Simulation summary

NbO2 (P-3m1) by rev-vdW-DF2 -> density of states within about 0.2 eV of the Fermi level 0.968 states/eV per atom, mean Fermi velocity 2.307 10⁵ m/s
AgMn6N2Zn (P4/mmm), uniaxial strain ∥ [110]: +2% by DFT-LDA -> volume 10.5 Å³ per atom
ordered Sn0.2Ge0.8 (R3m) by MACE-MPA-0 (machine-learned potential) -> volume 25.6 Å³ per atom
La2O6RuV (P4/mmm), under 2.5 GPa by WC (remark: doubtful) -> net moment 0.11 μB per atom
ordered Ta0.5Nb0.5C (P-6m2) by DFT (PBE) -> energy of formation -0.22 eV per atom
TiNbRu2 (Fm-3m) by PET-OMAD-S (machine-learned potential) -> longitudinal speed of sound in a polycrystal 5.773 km/s, transverse speed of sound in a polycrystal 2.726 km/s, elastic Debye temperature 371.6 K
B4CoFe3 (Pm) by BLYP -> net moment 0.44 μB per atom
CoCu2Ni2 (R3m), +0.5% (0001) biaxial strain by DFT (PBE) -> density of states within about 0.2 eV of the Fermi level 0.987 states/eV per atom, spin polarisation near the Fermi level -62.01 %, largest spin moment on one atom 1.661 μB, energy relative to the unstrained cell 0.652 meV/atom, mean in-plane stress, positive in tension 1.789 GPa
α-cristobalite SiO2 (P41212), +2% uniaxial strain along [001], other dimensions held by DFT-LDA -> theoretical smallest direct gap 5.405 eV [experiment: unstrained SiO2 (P42/mnm): optical gap = 8.75 eV (single crystal, 290 K, optical absorption threshold)]
WC-type NbN (P-6m2) by DFT (PBE) -> density of states at the Fermi level 0.110 states/eV per atom, energy relative to the P63/mmc structure -22.68 meV/atom
8H-CSi by DFT (PBE) -> lattice constant a 3.095 Å, lattice constant c 20.24 Å, density 3.171 g/cm³, mean distance to the nearest neighbour 1.895 Å, shortest distance from Si to its first shell of neighbours 1.895 Å, longest distance from Si to its first shell of neighbours 1.903 Å [experiment: a = 3.079, c = 20.147 Å (8H1 (ccch stacking)); CSi (2H wurtzite, P63mc): density = 3.2 g/cm³ (single crystal, X-ray density, X-ray diffraction)]
ordered Hf0.5Zr0.5VO4 (C222) by DFT (PBE) -> volume 12.7 Å³ per atom
WC (P63mc) by WC -> density of states within about 0.2 eV of the Fermi level 0.239 states/eV per atom, mean Fermi velocity 3.468 10⁵ m/s
GePb3Sn2 (P3m1) by r2SCAN meta-GGA -> density of states within about 0.2 eV of the Fermi level 0.175 states/eV per atom
ordered Sc0.25Ga0.5Al0.25N (P3m1), +2.4% (0001) biaxial strain by DFT (PBE) -> lattice constant a 3.344 Å, lattice constant c 10.38 Å, density 4.416 g/cm³, mean distance to the nearest neighbour 1.978 Å, shortest distance from N to its first shell of neighbours 1.889 Å, longest distance from N to its first shell of neighbours 2.152 Å
ordered Cd0.5Zn0.5SnO2 (P4mm) by rev-vdW-DF2 -> volume 17.1 Å³ per atom
CoNi2Cu (R3m) by DFT (PBEsol) -> Drude plasma energy (along c) 5.445 eV, resistivity times mean free path, ρλ (mean over directions) 6.400 10⁻¹⁶ Ω m², resistivity times mean free path, ρλ (in the basal plane) 5.507 10⁻¹⁶ Ω m², resistivity times mean free path, ρλ (along c) 9.471 10⁻¹⁶ Ω m²
O2Ru (P42/mnm) by DFT (PBE) -> lattice constant a 4.524 Å, lattice constant c 3.121 Å, density 6.917 g/cm³, mean distance to the nearest neighbour 1.956 Å [experiment: a = 4.51, c = 3.11 Å (tetragonal), density = 7.2 g/cm³ (293 K)]
AlZn (Pm-3m), at the lattice parameters of ZnRh by WC -> density of states within about 0.2 eV of the Fermi level 0.307 states/eV per atom, mean Fermi velocity 16.26 10⁵ m/s
Ca4BiAs (I4mm), at 0.5 GPa by DFT (PBEsol) (remark: without LO-TO splitting) -> top optical phonon 231 cm⁻¹
CCr2Ga MAX phase (P63/mmc), uniaxially strained by +3% along [1-100], zero transverse strain by PW91 -> density of states within about 0.2 eV of the Fermi level 0.906 states/eV per atom
ordered Ge0.5Si0.5O2 (P21/c) by HSE06@PBE -> theoretical band gap 5.10 eV
NaYZr2O6 (Fm-3m) by DFT (PBE) (remark: without LO-TO splitting) -> top optical phonon 874 cm⁻¹
Br2CuFV (P2/m) by DFT (PBEsol) -> net moment 0.00 μB per atom